First-principles data

Q: What does PBE give for Sm$_{2}$Mn$_{2}$Fe$_{13}$Al$_{2}$ intermetallic (space group No. 12)?
A: The atomic volume is 13.5 Å³ per atom.

In experiments on Mg (P63/mmc), the volume is 23.79 Å³/atom (diffraction).
Task: estimate the PET-MAD-S 1.6 (machine-learned potential) result for Mg (space group No. 229).
Answer: atomic volume 22.5 Å³ per atom

Task: estimate the PBEsol result for the hafnium zirconium vanadium nitride HfZrVN$_{3}$ (space group No. 156) (-1.6% biaxial strain in the (0001) plane) (remark: doubtful).
Answer: atomic volume 10.4 Å³ per atom

Task: estimate the PBEsol result for ordered In$_{0.5}$Al$_{0.5}$N (space group No. 8) (+2.4% biaxial strain in the (100) plane).
Answer: atomic volume 13.2 Å³ per atom

Task: estimate the PBEsol result for TaNb$_{3}$As$_{2}$P$_{2}$ (space group No. 25) (-3.6% biaxial strain in the (001) plane).
Answer: atomic volume 15.8 Å³ per atom

Q: What does PBE give for the cobalt nickel silicide CoNiSi$_{2}$ (space group No. 31) (-2% biaxial strain in the (100) plane)?
A: The atomic volume is 11.9 Å³ per atom.

Q: What does vdW-DF-cx give for Ge2OF2 (space group C2/m) (-0.5% biaxial strain in the (001) plane)?
A: The atomic volume is 15.5 Å³ per atom.

Q: What does PET-OMat-S (machine-learned potential) give for Ga2PCl (space group R-3m)?
A: The atomic volume is 20.5 Å³ per atom.

Task: estimate the PBE+D3(BJ) result for ordered MoS$_{1.5}$Se$_{0.5}$ (space group No. 11).
Answer: atomic volume 17.9 Å³ per atom

Task: estimate the SevenNet-l3i5 (machine-learned potential) result for tetragonal Ruddlesden-Popper Sr$_{3}$Hf$_{2}$O$_{7}$ (+2% uniaxial strain along [110]).
Answer: atomic volume 15.1 Å³ per atom

Q: What does MACE-MPA-0 (machine-learned potential) give for LaBiAl2O6 (space group R32)?
A: The atomic volume is 11.2 Å³ per atom.

Task: estimate the PET-OMAD-S (machine-learned potential) result for Ni$_{3}$Zn$_{2}$Al intermetallic (space group No. 123) (+2.4% uniaxial strain along [110]).
Answer: atomic volume 11.6 Å³ per atom

Task: estimate the PBE+D3(BJ) result for ordered W$_{0.5}$Mo$_{0.5}$Se$_{2}$ (space group No. 59) (-0.5% uniaxial strain along [010]).
Answer: atomic volume 19.7 Å³ per atom

Experimentally, Rb2PtC2 (P-3m1) has a volume of 26.08 Å³/atom (diffraction).
Q: What does PET-OMAD-S (machine-learned potential) give for the rubidium platinum carbide Rb$_{2}$PtC$_{2}$ (space group No. 164)?
A: The atomic volume is 25.6 Å³ per atom.

In the lab, K2Ni12As7 (P-6) shows a volume of 13.72 Å³/atom (diffraction).
Task: estimate the PBE result for K2Ni12As7 (space group P-6).
Answer: atomic volume 14.4 Å³ per atom

Q: What does rev-vdW-DF2 give for TaWSe$_{2}$Te$_{2}$ (space group No. 187)?
A: The atomic volume is 23.7 Å³ per atom.